[r²SCAN] Ba5Si8O21 [Cc]: formation energy = -3.19 eV per atom
[Boltzmann equation in r²SCAN+U] triclinic NiV2O6 (nickel(II) metavanadate) [P-1] (remark: without scattering by spins): ratio of the best direction's lattice thermal conductivity to the worst's at 300 K by the Boltzmann equation in r2SCAN+U = 1.47, lattice thermal conductivity in r2SCAN+U at 300 K in the worst direction = 4.65 W/(m K), mean lattice thermal conductivity at 300 K by the Boltzmann equation in r2SCAN+U = 5.79 W/(m K)
[r²SCAN, quasi-harmonic to first order] cubic Cr4SnSe8 [F-43m]: mean linear thermal expansion at 300 K by r2SCAN = 10.2 10⁻⁶/K, mean linear thermal expansion from 300 to 1000 K by r2SCAN = 10.6 10⁻⁶/K, mean Grüneisen parameter at 300 K by r2SCAN = 0.923, thermal pressure coefficient at 300 K by r2SCAN = 1.54 MPa/K
[r²SCAN+rVV10] (11-23) rhombohedral Sr2Zr7O16 surface [R-3]: surface energy = 1.13 J/m²
[r²SCAN] monoclinic PtSnO4 [P2/m]: shear modulus = 92 GPa, Young's modulus = 241 GPa
[r²SCAN+rVV10] BaAg4Te3 [Cmcm], (010) surface: surface energy = 0.36 J/m²
[r²SCAN0] lanarkite (dilead oxide sulfate): volume = 15.6 Å³ per atom [experiment: volume 15.61 Å³/atom (diffraction)]
[r²SCAN+rVV10] In4SbS8 [Cm]: density = 4.26 g/cm³, energy above competing phases = 117 meV/atom, cohesive energy = 3.47 eV/atom, states at Fermi level = 0.05 per eV per atom
[evGW0 from r²SCAN] chalcopyrite BeSiAs2 [I-42d]: least direct gap by evGW0 = 2.00 eV
[r²SCAN+U] trigonal SrMnTeO6 [P312]: shear modulus = 54 GPa, Young's modulus = 138 GPa
[r²SCAN] trigonal La2Al7 [P-3m1]: density = 4.06 g/cm³, energy above competing phases = 33 meV/atom, cohesive energy = 4.06 eV/atom, states at Fermi level = 0.34 per eV per atom
[r²SCAN+rVV10] MgCd [Pmma]: density = 5.54 g/cm³, energy above competing phases = -20 meV/atom, cohesive energy = 1.67 eV/atom, states at Fermi level = 0.26 per eV per atom
[r²SCAN] DyAlO3 [Pnma]: electronic permittivity = 3.86
[HSE06] monoclinic SbAs3Te6 [P2_1/m]: calculated band gap = 0.67 eV
[r²SCAN] rhombohedral LiOsF6 [R-3]: bulk modulus = 18 GPa
[Boltzmann equation in r²SCAN, with Na's mass set to 6.9] Na2GeO3 [Cmc21], temperature: 300, mass of: Na, mass: 6.9: mean lattice thermal conductivity at 300 K by the Boltzmann equation in r2SCAN, with one element's mass changed = 6.97 W/(m K), lattice thermal conductivity in its best direction at 300 K by the Boltzmann equation in r2SCAN, with one element's mass changed = 8.34 W/(m K), lattice thermal conductivity in its worst direction at 300 K by the Boltzmann equation in r2SCAN, with one element's mass changed = 6.21 W/(m K), ratio of the best direction's lattice thermal conductivity to the worst's at 300 K by the Boltzmann equation in r2SCAN, with one element's mass changed = 1.34, mean lattice thermal conductivity with one isotope of each element at 300 K by the Boltzmann equation in r2SCAN, with one element's mass changed = 7.03 W/(m K), mean width of the phonons, as a share of their frequency, at 300 K by the Boltzmann equation in r2SCAN, with one element's mass changed = 2.51 %
[HSE06] Na6CdI8 [Fm-3m]: formation energy = -1.27 eV per atom
[r²SCAN] Ho2Cu4GaSi3 [P4mm] (remark: 4f moments left out): net magnetic moment = 0.00 μB per atom
[r²SCAN] tetragonal UIr2Ge2 [P4/nmm]: volume = 17.9 Å³ per atom
[r²SCAN] (130) monoclinic CaGe4O9 surface [C2]: surface energy = 1.20 J/m²
[r²SCAN] orthorhombic Sr2Pd2Ge [Fdd2]: shear modulus = 24 GPa, Young's modulus = 63 GPa
[r²SCAN] La2SbO [P4/nmm], (001) surface: work function = 1.82 eV
[r²SCAN] monoclinic MgCr2Se4 [C2/m]: formation energy = -1.02 eV per atom
[r²SCAN] Nb2AlC MAX phase [P6_3/mmc]: phonon-limited resistivity at 300 K along the best direction in r2SCAN, with any correction for spin-orbit coupling = 11.89 μΩ cm
[DD-r²SCANH with spin-orbit coupling] tetragonal TlInTe2 [I4/mcm]: calculated band gap = 0.98 eV [experiment: band gap 0.86 eV (indirect)]
[r²SCAN] (001) orthorhombic PdCd6 surface [Cmcm]: surface energy = 0.73 J/m²
[r²SCAN] trigonal In3Se4 [P-3m1]: density = 5.34 g/cm³, energy above competing phases = 10 meV/atom, cohesive energy = 3.15 eV/atom
[r²SCAN+rVV10] orthorhombic KTbCdTe3 [Cmcm]: formation energy = -1.26 eV per atom
[r²SCAN] tetragonal OsGa3 [P4_2/mnm]: shear modulus = 78 GPa, Young's modulus = 197 GPa
[r²SCAN] (112) tetragonal CuGaGeTe4 surface [I-4] (remark: may be polar): surface energy = 0.42 J/m²
[r²SCAN] (12-1) monoclinic CrP2O7 surface [P2_1] (remark: may be polar): surface energy = 0.83 J/m²
[r²SCAN] monoclinic CuIn2Se3I [Cm]: density = 5.37 g/cm³, energy above competing phases = 26 meV/atom, cohesive energy = 3.09 eV/atom